First-principles data

rutile-type tantalum dioxide, +2.25% shear strain between [001] and [100]
functional: r2SCAN meta-GGA
computed bandgap energy: 0.00 eV
lab value: TaO2 (P42/mnm): band gap 0.3 eV (film, spectroscopic ellipsometry)

Pd8PI (space group P-4), +2% uniaxial strain along [110]
functional: DFT (PBEsol)
computed bandgap energy: 0.00 eV

Pd4Ni3 (space group R-3m), +3% biaxial strain in the (0001) plane
functional: WC
computed bandgap energy: 0.00 eV

orthorhombic TaNbO$_{5}$ (space group No. 31)
functional: HSE06@PBE
computed bandgap energy: 4.05 eV

NiO (space group R-3m)
functional: DFT (PBE)
computed bandgap energy: 0.95 eV
lab value: band gap 4.0 eV (powder, O K-edge x-ray emission and absorption)

cubic platinum dioxide (PtO$_{2}$) (space group No. 225)
functional: vdW-DF-cx
computed bandgap energy: 0.00 eV
lab value: PtO2 (P-3m1): band gap 1.3 eV (film, optical)

rhombohedral TiBiRu$_{2}$O$_{6}$ (space group No. 146), +3% biaxial strain in the (11-20) plane, other dimensions held
functional: vdW-DF-cx
computed bandgap energy: 0.00 eV

cubic perovskite AgMgF$_{3}$, on the lattice of NaMgF3
functional: HSE06@PBE
computed bandgap energy: 4.08 eV